{"formula": "Ba3Hf2ZrO9", "sg": "P-3m1", "xc": "DFT (r2SCAN)", "energy of formation [eV per atom]": -3.64}
{"formula": "zirconium trisulfide (ZrS3)", "sg": "P21/m, no. 11", "case": "-2.4% biaxial strain in the (001) plane", "xc": "DFT-LDA", "volume [Å³ per atom]": 18.9}
{"formula": "NiAs-type vanadium monosulfide", "xc": "TPSS", "density of states within about 0.2 eV of the Fermi level [states/eV per atom]": 0.799, "mean Fermi velocity [10⁵ m/s]": 3.476}
{"formula": "nickel monosilicide (NiSi)", "sg": "Pmmn, no. 59", "case": "+4.5% shear strain between [010] and [100]", "xc": "PET-MAD-S 1.6 (machine-learned potential)", "lowest optical phonon at the zone centre (negative if imaginary) [cm⁻¹]": 169.3}
{"formula": "AsGa2N", "sg": "P3m1, no. 156", "xc": "SevenNet-0 (machine-learned potential)", "remark": "without LO-TO splitting", "top optical phonon [cm⁻¹]": 459}
{"formula": "BCaMg2N3", "sg": "P63/mmc, no. 194", "xc": "hybrid DFT (HSE06)", "calculated smallest direct gap [eV]": 1.872}
{"formula": "AuScTe2", "sg": "R-3m, no. 166", "xc": "r2SCANh", "calculated smallest direct gap [eV]": 1.637}
{"formula": "PdNiGe", "sg": "P4/nmm", "case": "+0.5% uniaxial strain along [001]", "xc": "DFT-LDA", "density of states within about 0.2 eV of the Fermi level [states/eV per atom]": 0.160, "energy relative to the unstrained cell [meV/atom]": 0.236, "uniaxial stress, positive in tension [GPa]": 1.130}
{"formula": "Mg2GeS4", "sg": "I-42m", "xc": "MACE-MPA-0 (machine-learned potential)", "remark": "without LO-TO splitting", "top optical phonon [cm⁻¹]": 371}
{"formula": "AlAs4BIn2", "sg": "Amm2, no. 38", "case": "at 4 GPa", "xc": "vdW-DF3-opt1", "volume [Å³ per atom]": 21.6}
{"formula": "Mo3Ta2Ti", "sg": "Cmm2, no. 35", "xc": "r2SCAN+SOC", "density of states within about 0.2 eV of the Fermi level [states/eV per atom]": 0.978}
{"formula": "Ba3La2O9Y2", "sg": "R3, no. 146", "xc": "hybrid DFT (HSE06)", "calculated band gap [eV]": 4.47}
{"formula": "BiNY2", "sg": "P4/nmm, no. 129", "xc": "DFT (PBEsol)", "density of states within about 0.2 eV of the Fermi level [states/eV per atom]": 0.112, "shear modulus (Hill average) [GPa]": 33.10, "Young's modulus (Hill average) [GPa]": 86.83, "elastic constant C11 [GPa]": 129.6, "elastic constant C12 [GPa]": 105.5, "elastic constant C13 [GPa]": 25.07}
{"formula": "Al3As2Sb", "sg": "Imm2, no. 44", "xc": "DFT (r2SCAN)", "density [g/cm³]": 3.915, "mean distance to the nearest neighbour [Å]": 2.492, "lattice constant a [Å]": 4.133, "lattice constant b [Å]": 12.39, "lattice constant c [Å]": 5.838, "mean distance from the Al site to its 4 nearest neighbours [Å]": 2.532}
{"formula": "Ge7Sn", "sg": "P-4m2, no. 115", "xc": "GFN1-xTB (tight binding)", "remark": "without LO-TO splitting", "top optical phonon [cm⁻¹]": 231, "observed": "Ge0.875Sn0.125 (alloy, diamond cubic, biaxially strained, Fd-3m): highest zone-centre phonon = 291.1 cm⁻¹ (film, 300 K, Raman spectroscopy)"}
{"formula": "As4Ga3In2N", "sg": "R3m, no. 160", "case": "+3% biaxial strain in the (0001) plane, other dimensions held", "xc": "hybrid DFT (HSE06)", "calculated band gap [eV]": 0.00}
{"formula": "Cu2Al2SeSTe2", "sg": "C2", "xc": "PET-OMat-S (machine-learned potential)", "volume [Å³ per atom]": 24.0}
{"formula": "As4Ca2HfZr", "sg": "P2/m, no. 10", "case": "on the lattice of Ca2HfZrP4", "xc": "hybrid DFT (HSE06)", "remark": "without LO-TO splitting", "top optical phonon [cm⁻¹]": 275}
{"formula": "nickel(II) oxide (NiO)", "sg": "R-3m, no. 166", "case": "-1% uniaxial strain along [1-100]", "xc": "r2SCANh", "remark": "doubtful: the step to a band edge, which was taken from another method's bands, may not hold here", "calculated band gap [eV]": 3.97, "observed": "unstrained NiO (R-3m): band gap = 4.0 eV (powder, O K-edge x-ray emission and absorption)"}
{"formula": "Cd2HgSe4Zn", "sg": "I-4, no. 82", "xc": "Stillinger-Weber (force field)", "shear modulus (Hill average) [GPa]": 27.51, "Young's modulus (Hill average) [GPa]": 71.01, "highest zone-centre vibration of the computed cell [cm⁻¹]": 298.6, "energy of mixing from Hg3ZnSe4 and Cd3ZnSe4 in the I-42m structure [meV/atom]": 0.532, "Poisson's ratio (Hill average)": 0.291, "longitudinal speed of sound in a polycrystal [km/s]": 3.840}
{"formula": "Cs2F5Mo", "sg": "P4/mmm, no. 123", "case": "+1.5% biaxial strain in the (001) plane, other dimensions held", "xc": "DFT (r2SCAN)", "remark": "not the ground state", "lowest optical phonon at the zone centre (negative if imaginary) [cm⁻¹]": 41.53}
{"formula": "InN4Sc2Y", "sg": "Cmmm, no. 65", "xc": "hybrid DFT (HSE06)", "remark": "doubtful: it includes the strain energy of another functional's geometry", "energy of formation [eV per atom]": -1.42}
{"formula": "CCuNb2 MAX phase", "xc": "SevenNet-l3i5 (machine-learned potential)", "bulk modulus [GPa]": 185}
{"formula": "GeTiO4", "sg": "Cc", "case": "-2% biaxial strain in the (100) plane", "xc": "DFT (r2SCAN)", "remark": "doubtful", "volume [Å³ per atom]": 19.7}
{"formula": "Ba4O10Sn3", "sg": "I4/mmm, no. 139", "xc": "DD-r2SCANH+SOC", "calculated band gap [eV]": 4.23}
{"formula": "FeSi", "sg": "Pm-3m", "case": "+2% biaxial strain in the (001) plane", "xc": "hybrid DFT (HSE06)", "volume [Å³ per atom]": 10.3}
{"formula": "SZO (SrZrO3)", "sg": "R-3, no. 148", "xc": "DFT-LDA", "calculated smallest direct gap [eV]": 4.736}
{"formula": "Bi3Cd3S2Sc3Se", "sg": "Cm, no. 8", "xc": "DFT (r2SCAN)", "energy of formation [eV per atom]": -0.64}
{"formula": "MoNNb", "sg": "P4/nmm, no. 129", "xc": "SevenNet-l3i5 (machine-learned potential)", "shear modulus (Hill average) [GPa]": 101.3, "Young's modulus (Hill average) [GPa]": 270.2, "elastic constant C11 [GPa]": 362.4, "elastic constant C12 [GPa]": 228.7, "elastic constant C13 [GPa]": 209.4, "elastic constant C33 [GPa]": 427.8}
{"formula": "CrMnNb2", "sg": "Fm-3m, no. 225", "case": "-1% uniaxial strain along [001]", "xc": "PET-OMat-S (machine-learned potential)", "lowest optical phonon at the zone centre (negative if imaginary) [cm⁻¹]": 226.7}
{"formula": "AlGa3In2N6", "sg": "P1, no. 1", "xc": "MACE-MPA-0 (machine-learned potential)", "bulk modulus [GPa]": 148}
{"formula": "AuRbSeTe2", "sg": "C2/c, no. 15", "xc": "DD-RSH-CAM", "calculated band gap [eV]": 1.27}